## fcc cobalt
DFT (PBE) results
density of states within about 0.4 eV of the Fermi level: 1.103 states/eV per atom
spin polarisation near the Fermi level: -71.53 %
largest spin moment on one atom: 1.755 μB
lab value: Co (cubic close-packed (fcc), nanocrystalline, Fm-3m): ordered moment = 1.8 μB (film, 21.6 nm, for Co, 300 K, SQUID magnetometry)

## h-scandium nitride (space group P63/mmc), O_N, on 1 of 16 sublattice sites
DFT-LDA results
remark: doubtful: it includes the strain energy of another functional's geometry
substitution energy: -2.76 eV

## sanmartinite (zinc tungstate), (001) facet, 12.3 Å thick film
MS2 results
electron affinity: 4.98 eV

## zincite (zinc oxide), (10-10) facet, 8.5 Å thick film
DFT-LDA results
ionization potential: 6.23 eV
lab value: ionisation energy = 7.82 eV ((10-10) face)